Q: What does PBEsol give for Ba2HfZrO6 (P4/mmm) (remark: without LO-TO splitting)?
A: The maximum zone-center phonon frequency (no LO-TO splitting) is 734 cm^-1.

Task: estimate the SevenNet-0 (machine-learned potential) result for the W-Co-Ni compound W₃Co₂Ni (P3̄m1) (remark: without LO-TO splitting).
Answer: maximum zone-center phonon frequency (no LO-TO splitting) 257 cm^-1

Q: What does LDA give for AlBN2 (P3m1) (at 8 GPa) (remark: without LO-TO splitting)?
A: The maximum zone-center phonon frequency (no LO-TO splitting) is 1062 cm^-1.

Q: What does LDA give for anti-K2NiF4-type Ca₄P₂O (biaxial ε∥ = +0.75%, (110) plane) (remark: without LO-TO splitting)?
A: The maximum zone-center phonon frequency (no LO-TO splitting) is 482 cm^-1.

Task: estimate the PET-MAD-S 1.6 (machine-learned potential) result for GeGa₂Te₄ (I4̄m2) (remark: without LO-TO splitting).
Answer: maximum zone-center phonon frequency (no LO-TO splitting) 203 cm^-1

Task: estimate the MACE-MPA-0 (machine-learned potential) result for Sc₂Li₂SiGe₃O₁₂ (P1) (remark: without LO-TO splitting).
Answer: maximum zone-center phonon frequency (no LO-TO splitting) 929 cm^-1

Q: What does PBE give for wurtzite gallium nitride (biaxial ε∥ = +0.8%, (101̄0) plane) (remark: without LO-TO splitting)?
A: The maximum zone-center phonon frequency (no LO-TO splitting) is 642 cm^-1.
Experiment gives unstrained GaN (P63mc) a highest zone-centre phonon of 692 cm⁻¹ (300 K, inelastic x-ray scattering).

Q: What does rVV10 give for TiSnS₂Se₂ (P3m1) (biaxial ε∥ = +1%, (0001) plane) (remark: without LO-TO splitting)?
A: The maximum zone-center phonon frequency (no LO-TO splitting) is 313 cm^-1.

Task: estimate the r2SCAN result for a 2D sheet of copper tungsten sulfide (+1% equibiaxial in-plane strain) (remark: without LO-TO splitting).
Answer: maximum zone-center phonon frequency (no LO-TO splitting) 459 cm^-1

Task: estimate the PET-OMAD-S (machine-learned potential) result for Pb₂GeSi (C2/m) (remark: without LO-TO splitting).
Answer: maximum zone-center phonon frequency (no LO-TO splitting) 405 cm^-1

Q: What does PBE give for a 2D sheet of ZrSSe (remark: without LO-TO splitting)?
A: The maximum zone-center phonon frequency (no LO-TO splitting) is 311 cm^-1.

Q: What does WC give for In₃P₂Sb (I4̄m2) (remark: without LO-TO splitting)?
A: The maximum zone-center phonon frequency (no LO-TO splitting) is 302 cm^-1.
When In3P2Sb (alloy, F-43m) is measured, the highest zone-centre phonon is 295 cm⁻¹ (film, room-temperature Raman scattering).

Task: estimate the MACE-MPA-0 (machine-learned potential) result for wurtzite indium phosphide (remark: without LO-TO splitting).
Answer: maximum zone-center phonon frequency (no LO-TO splitting) 319 cm^-1
In the lab, InP (F-43m) shows a highest zone-centre phonon of 304 cm⁻¹ (at room temperature, by Raman scattering, on a single crystal).

Q: What does PET-MAD-S 1.6 (machine-learned potential) give for carbon (Fd3̄m) (+3.6% equibiaxial strain in (001), other strain components zero) (remark: without LO-TO splitting)?
A: The maximum zone-center phonon frequency (no LO-TO splitting) is 1225 cm^-1.
In the lab, unstrained C (diamond, Fd-3m) shows a highest zone-centre phonon of 1332 cm⁻¹ (single crystal, Raman).

Task: estimate the PET-OMat-S+D3(BJ) (machine-learned potential) result for Ga₃InTeSe₃ (P3m1) (remark: without LO-TO splitting).
Answer: maximum zone-center phonon frequency (no LO-TO splitting) 286 cm^-1

Q: What does PET-OMAD-S (machine-learned potential) give for Sn₅Pb₇Si₄ (tin lead silicide) (P3m1) (remark: without LO-TO splitting)?
A: The maximum zone-center phonon frequency (no LO-TO splitting) is 292 cm^-1.

Task: estimate the PBEsol result for MgCrO2 (P4/mmm) (remark: not the ground state; without LO-TO splitting).
Answer: maximum zone-center phonon frequency (no LO-TO splitting) 678 cm^-1

Q: What does PBEsol give for cubic lead titanate (Pm3̄m) (Pmmm initial structure) (remark: without LO-TO splitting)?
A: The maximum zone-center phonon frequency (no LO-TO splitting) is 486 cm^-1.
In experiments on PbTiO3 (tetragonal, P4mm), the highest zone-centre phonon is 794 cm⁻¹ (single crystal, A1(LO3) mode, Raman).

Q: What does PET-OMAD-S+D3(BJ) (machine-learned potential) give for MgCd5S6 (P3m1) (on the lattice of MgCd5Se6) (remark: without LO-TO splitting)?
A: The maximum zone-center phonon frequency (no LO-TO splitting) is 317 cm^-1.

Task: estimate the PBE result for GeSnO4 (P-4m2) (remark: without LO-TO splitting).
Answer: maximum zone-center phonon frequency (no LO-TO splitting) 740 cm^-1

Task: estimate the PBE result for TaNbN2 (P-6m2) (remark: without LO-TO splitting).
Answer: maximum zone-center phonon frequency (no LO-TO splitting) 597 cm^-1

Task: estimate the MACE-MPA-0 (machine-learned potential) result for the Cu-Au-Al compound Cu₂AuAl (Fm3̄m) (remark: without LO-TO splitting).
Answer: maximum zone-center phonon frequency (no LO-TO splitting) 231 cm^-1

Task: estimate the PBE result for Al₂InGaO₆ (aluminum indium gallium oxide) (P6̄m2) (remark: without LO-TO splitting).
Answer: maximum zone-center phonon frequency (no LO-TO splitting) 837 cm^-1

Q: What does PBE+D3(BJ) give for Li₂AuP (lithium gold phosphide) (Cmcm) (remark: without LO-TO splitting)?
A: The maximum zone-center phonon frequency (no LO-TO splitting) is 477 cm^-1.

Q: What does PET-MAD-S 1.6 (machine-learned potential) give for the W-Ag compound W₃Ag (P2/m) (remark: without LO-TO splitting)?
A: The maximum zone-center phonon frequency (no LO-TO splitting) is 205 cm^-1.

Task: estimate the PBEsol result for a 2D sheet of InSbSTe₂ (remark: without LO-TO splitting).
Answer: maximum zone-center phonon frequency (no LO-TO splitting) 230 cm^-1

Q: What does PET-OMat-S (machine-learned potential) give for the Na-Ga compound NaGa₄ (I4/mmm) (uniaxial [001] strain of -0.5%) (remark: without LO-TO splitting)?
A: The maximum zone-center phonon frequency (no LO-TO splitting) is 225 cm^-1.

Task: estimate the vdW-DF-cx result for B2 cobalt aluminide (Pm3̄m) (remark: without LO-TO splitting).
Answer: maximum zone-center phonon frequency (no LO-TO splitting) 338 cm^-1

Q: What does PET-OMAD-S (machine-learned potential) give for zirconium diselenide (Fm3̄m) (remark: without LO-TO splitting)?
A: The maximum zone-center phonon frequency (no LO-TO splitting) is 155 cm^-1.

Task: estimate the MACE-MPA-0 (machine-learned potential) result for CsCl-type nickel monoaluminide (biaxial ε∥ = -0.75%, (001) plane) (remark: without LO-TO splitting).
Answer: maximum zone-center phonon frequency (no LO-TO splitting) 279 cm^-1

Task: estimate the Stillinger-Weber (force field) result for a 2D sheet of WSeTe (remark: without LO-TO splitting).
Answer: maximum zone-center phonon frequency (no LO-TO splitting) 343 cm^-1

Q: What does MACE-MPA-0 (machine-learned potential) give for sodium bismuth titanate (P4mm) (remark: doubtful: it relaxed to a cell whose proportions differ from the given one's by over 8%; without LO-TO splitting)?
A: The maximum zone-center phonon frequency (no LO-TO splitting) is 785 cm^-1.